First-principles data

MgMnGe [P4/nmm, #129] was studied in vdW-DF-C09, where its density of states within about 0.2 eV of the Fermi energy equals 0.573 states/eV per atom, its spin polarization around the Fermi energy equals -25.28 % and its highest spin moment of any atom equals 2.203 μB. Measurements on it find an ordered moment of 3.3 μB (powder, for Mn, 2 K, neutron diffraction).

Within DFT-r2SCAN, CoNiSi₄(100) surface [C2/m, #12] (6.2 Å thin film) (remark: doubtful) is found to have a density of states within about 0.2 eV of the Fermi energy of 0.219 states/eV per atom.

A nanosheet of TiVP₂S₆ [C2, #5] (1L) was studied in PBE+D3(BJ) (remark: doubtful), where its density of states within about 0.2 eV of the Fermi energy equals 0.288 states/eV per atom, its spin polarization around the Fermi energy equals -99.93 % and its highest spin moment of any atom equals 1.919 μB.

Within DFT-r2SCAN, ordered W₀.₅Mo₀.₅N(10-10) surface [P-3m1, #164] (9.8 Å thin film) is found to have a density of states within about 0.2 eV of the Fermi energy of 0.365 states/eV per atom.

ordered W₀.₅Mo₀.₅Si₂ [C2/m, #12] was studied in AM05, where its density of states within about 0.2 eV of the Fermi energy equals 0.083 states/eV per atom.

InC(0001) surface [P6₃/mmc, #194] (5.0 Å thin film) was studied in DFT-r2SCAN, where its density of states within about 0.2 eV of the Fermi energy equals 0.631 states/eV per atom.

Within DFT-r2SCAN, ZrRuSi₂ [Pmc2₁, #26] is found to have a density of states within about 0.2 eV of the Fermi energy of 0.433 states/eV per atom.

Pt₃Au [C2/c, #15] was studied in DFT-PBE, where its density of states within about 0.2 eV of the Fermi energy equals 1.323 states/eV per atom.

Within revPBE, AuAg₃(0001) surface [P6₃/mmc, #194] (7.1 Å thin film) (remark: doubtful) is found to have a density of states within about 0.2 eV of the Fermi energy of 0.474 states/eV per atom.

Within PBE+D3(BJ), NiCrO₄ (nickel chromate) [C2/m, #12] is found to have a density of states within about 0.2 eV of the Fermi energy of 0.435 states/eV per atom, a spin polarization around the Fermi energy of 95.17 % and a highest spin moment of any atom of 1.879 μB.

A nanosheet of VPt₃Se₈ [P-3m1, #164] (1L) was studied in PBE+D3(BJ), where its density of states within about 0.2 eV of the Fermi energy equals 0.334 states/eV per atom, its spin polarization around the Fermi energy equals 78.68 % and its highest spin moment of any atom equals 1.220 μB.

Within PW91, omega-phase titanium is found to have a density of states within about 0.2 eV of the Fermi energy of 0.968 states/eV per atom and an avg. Fermi velocity vF of 2.218 10⁵ m/s.

Within DFT-PBE, Co₂HfSi₂(100) surface [I4/mmm, #139] (3.7 Å thin film) is found to have a density of states within about 0.2 eV of the Fermi energy of 0.861 states/eV per atom.

hcp silver was studied in DFT-PBEsol, where its density of states within about 0.2 eV of the Fermi energy equals 0.288 states/eV per atom and its avg. Fermi velocity vF equals 13.00 10⁵ m/s.

Within DFT-PBEsol, a (111) film of Nb (about 10 Å thick) is found to have a density of states within about 0.2 eV of the Fermi energy of 1.296 states/eV per atom.

Within DFT-PBEsol, YInN₂(110) surface [P4/mmm, #123] (9.6 Å thin film) (remark: doubtful) is found to have a density of states within about 0.2 eV of the Fermi energy of 0.063 states/eV per atom.

The (010) surface of CuInTe2 [C2/m] (6.2 Å film) was studied in DFT-PBE, where its density of states within about 0.2 eV of the Fermi energy equals 0.803 states/eV per atom.

Within DFT-PBE, the (010) surface of Mo2NiB2 [Immm] (6.7 Å film) is found to have a density of states within about 0.2 eV of the Fermi energy of 0.460 states/eV per atom.

PdNi(11-20) surface [P-6m2, #187] (8.0 Å thin film) was studied in DFT-PBEsol, where its density of states within about 0.2 eV of the Fermi energy equals 1.642 states/eV per atom, its spin polarization around the Fermi energy equals -71.88 % and its highest spin moment of any atom equals 0.888 μB.

Within WC, a thin film exposing the (010) face of ordered Sn₀.₅Si₀.₅O₂ (approximately 10 Å in thickness, {110}-oriented in the parent tetragonal frame, selenium in place of the outermost oxygen) is found to have a density of states within about 0.2 eV of the Fermi energy of 0.166 states/eV per atom.

ZnGe₂SiTe₂ [R3m, #160] was studied in DFT (LDA), where its density of states within about 0.2 eV of the Fermi energy equals 0.242 states/eV per atom.

Within RPBE, CoCuGaAs(010) surface [Pmn2₁, #31] (11.5 Å thin film) is found to have a density of states within about 0.2 eV of the Fermi energy of 0.628 states/eV per atom.

Within DFT-PBEsol, Ti₂MoAl [Fm-3m, #225] is found to have a density of states within about 0.2 eV of the Fermi energy of 0.708 states/eV per atom and an avg. Fermi velocity vF of 3.163 10⁵ m/s.

Within DFT-PBE, PdNiSi₂(100) surface [Pmn2₁, #31] (10.1 Å thin film) is found to have a density of states within about 0.2 eV of the Fermi energy of 0.394 states/eV per atom.

Within DFT (LDA), a nanosheet of NbSe₂ (niobium diselenide) [P6₃/mmc, #194] (layer count 3) is found to have a density of states within about 0.2 eV of the Fermi energy of 0.626 states/eV per atom.

Within DFT-PBE, ordered Ta₀.₅Nb₀.₅Ga₃(010) surface [C2/m, #12] (9.6 Å thin film) is found to have a density of states within about 0.2 eV of the Fermi energy of 0.466 states/eV per atom.

Ca₂P(11-20) surface [R-3m, #166] (10.4 Å thin film) was studied in DFT-r2SCAN, where its density of states within about 0.2 eV of the Fermi energy equals 0.330 states/eV per atom.

Within vdW-DF-C09, a nanosheet of FeVS₂Te₂ [Cm, #8] (layer count 2) is found to have a density of states within about 0.2 eV of the Fermi energy of 0.450 states/eV per atom, a spin polarization around the Fermi energy of -0.54 % and a highest spin moment of any atom of 1.699 μB.

Within DFT-PBE, the (10-10) facet of InTe (indium monotelluride) [P6₃/mmc, #194] (3.7 Å thin film) (remark: doubtful) is found to have a density of states within about 0.2 eV of the Fermi energy of 0.377 states/eV per atom.

Within DFT (LDA), beta-nickel monoaluminide is found to have a density of states within about 0.2 eV of the Fermi energy of 0.407 states/eV per atom and an avg. Fermi velocity vF of 7.139 10⁵ m/s.

Within DFT-r2SCAN, the (110) facet of TaO₂ (tantalum dioxide) [I4₁/amd, #141] (4.3 Å thin film) is found to have a density of states within about 0.2 eV of the Fermi energy of 0.359 states/eV per atom.

SrBi₃(111) surface [Pm-3m, #221] (14.4 Å thin film) was studied in revPBE+D3(BJ), where its density of states within about 0.2 eV of the Fermi energy equals 0.609 states/eV per atom.